First-principles data

[DFT (r2SCAN)] Li2TiF6 (space group P42/mnm): electronic dielectric constant = 2.37, frequency of the softest optical mode at the Brillouin-zone center = 69 cm⁻¹, ω_max(Γ) with LO–TO splitting = 719 cm⁻¹, lowest IR-active phonon frequency = 213 cm⁻¹, birefringence Δn at zero frequency = 0.030
[DFT (r2SCAN)] Rb2CdF4 (space group I4/mmm): electronic dielectric constant = 2.17
[DFT (r2SCAN)] KAlBr4 (potassium tetrabromoaluminate) (space group #88): electronic dielectric constant = 2.79
[DFT (r2SCAN)] Cu2As3P (space group #7): electronic dielectric constant = 17.59, frequency of the softest optical mode at the Brillouin-zone center = 73 cm⁻¹, ω_max(Γ) with LO–TO splitting = 390 cm⁻¹
[DFT (r2SCAN)] alpha-molybdenum ditelluride: electronic dielectric constant = 14.46, frequency of the lowest-lying optical mode = 17 cm⁻¹, ω_max(Γ) with LO–TO splitting = 291 cm⁻¹, greatest of the three principal refractive indices = 4.26, largest principal value of Z*(Mo) = -1.13 e [measured: electronic permittivity 8.4 (2H, along c, 77 K, derived from reflectance at 1.6 um, liquid-nitrogen temperature)]
[DFT (r2SCAN)] NiP8 (space group #1): electronic dielectric constant = 19.13, frequency of the lowest-lying optical mode = 102 cm⁻¹, ω_max(Γ) with LO–TO splitting = 479 cm⁻¹, greatest of the three principal refractive indices = 4.77, average Born effective charge of Ni = -2.18 e
[DFT (r2SCAN)] NaHoTi2O6 (space group Pmn21): electronic dielectric constant = 5.50, frequency of the softest optical mode at the Brillouin-zone center = 98 cm⁻¹, ω_max(Γ) with LO–TO splitting = 814 cm⁻¹, mean wavenumber of the polar vibrational modes = 156 cm⁻¹
[hybrid DFT (HSE06)] BiB3O6 (space group R3): electronic dielectric constant = 2.91, frequency of the softest optical mode at the Brillouin-zone center = 98 cm⁻¹, ω_max(Γ) with LO–TO splitting = 1516 cm⁻¹ [measured: BiB3O6 (monoclinic, C2): electronic permittivity 2.9 (single crystal, along b, 300 K, polarized IR reflectivity)]
[DFT (r2SCAN)] LaBiO2Se (space group Cmcm): electronic dielectric constant = 7.22
[DFT (r2SCAN)] RbB2F7 (space group #15): electronic dielectric constant = 1.72
[DFT (r2SCAN)] RbBe2(BO3)F2 (space group R32): electronic dielectric constant = 2.20
[DFT (r2SCAN)] NaBF4 (space group I41/a): electronic dielectric constant = 1.82, frequency of the lowest-lying optical mode = 102 cm⁻¹, ω_max(Γ) with LO–TO splitting = 1174 cm⁻¹, 1/ε∞ − 1/ε_0 = 0.382